Simulation summary

Pb$_{3}$ZrTi$_{2}$O$_{9}$ (space group #99), neutral vacant Ti site (site 2 of 2), 30-site supercell, all Δμ = 0 relative to the elemental phases / vdW-DF-C09 (remark: doubtful: it includes the strain energy of another functional's geometry) / formation energy 14.05 eV
Ag2S (space group Cmcm), (010) surface, 11.1 Å film / PBE / average nearest-neighbor distance 2.419 angstrom / height difference between the highest and lowest nuclei in the film 10.21 angstrom / minimum nearest-neighbour distance 2.392 angstrom
rutile (titania) / HSE06 / calculated largest eigenvalue gap in the neighborhood of the Fermi level 3.337 eV / calculated gap between the highest occupied and lowest unoccupied levels 3.337 eV [measured: band gap 3.0 eV (rutile)]
half-Heusler YAuSn (space group F-43m), (110) surface, 4.7 Å film / r2SCAN / IP 3.88 eV
InAlAsSb (space group #156), substitutional Ge impurity at the Sb site, substituted fraction x = 1/9 / MACE-MPA-0 (machine-learned potential) / substitution energy 0.38 eV
HfZrO4 (space group P21/m), (010) surface, 5.4 Å film / LDA (remark: doubtful: it includes the strain energy of another functional's geometry) / surface energy σ 2.06 J/m²
Pd$_{3}$Pt$_{2}$NiGe$_{3}$ (space group #6) / WC / N(E) within ~0.4 eV of E$_{F}$ 0.276 states/eV per atom
Nb$_{4}$CoSi (space group #124) / PBEsol / unit-cell parameter a 6.134 angstrom / length of lattice vector c 4.962 angstrom
AlIn$_{3}$N$_{4}$ (space group #156) / PBE / crystallographic density D$_{x}$ 6.073 g cm⁻³ / average nearest-neighbor distance 2.069 angstrom / unit-cell parameter a 3.457 angstrom / length of lattice vector c 11.29 angstrom / mean nearest-neighbour (NN) distance of aluminum for a coordination number of 4 2.017 angstrom / mean nearest-neighbour (NN) distance of indium for a coordination number of 4 2.153 angstrom
full-Heusler FeCo$_{2}$Ge, (110)-oriented surface, 4.0 Å thick / PBEsol (remark: doubtful) / N(E) within ~0.2 eV of E$_{F}$ 0.910 states/eV per atom
Sn$_{2}$GeSe$_{6}$ (space group #12), 2D sheet, 2 layers thick / PBEsol+D3(BJ) / IP 5.77 eV
orthorhombic germanium monoselenide / LDA / calculated band gap 0.20 eV [measured: band gap 1.2 eV (optical)]
MoSiC2 (space group P63mc) / PBEsol / unit-cell parameter a 3.091 angstrom / length of lattice vector c 11.12 angstrom
ZrW2 (space group Fd-3m), Sc substituting for Zr, 25% Sc / revTPSS / N(E) within ~0.4 eV of E$_{F}$ 0.593 states/eV per atom
PtPdSi (space group C2/m), (100) surface, 6.5 Å film / PBEsol / N(E) within ~0.2 eV of E$_{F}$ 0.268 states/eV per atom
CsTlP$_{2}$S$_{6}$ (space group #44), (100)-oriented surface, 7.1 Å thick / PBE / IP 5.45 eV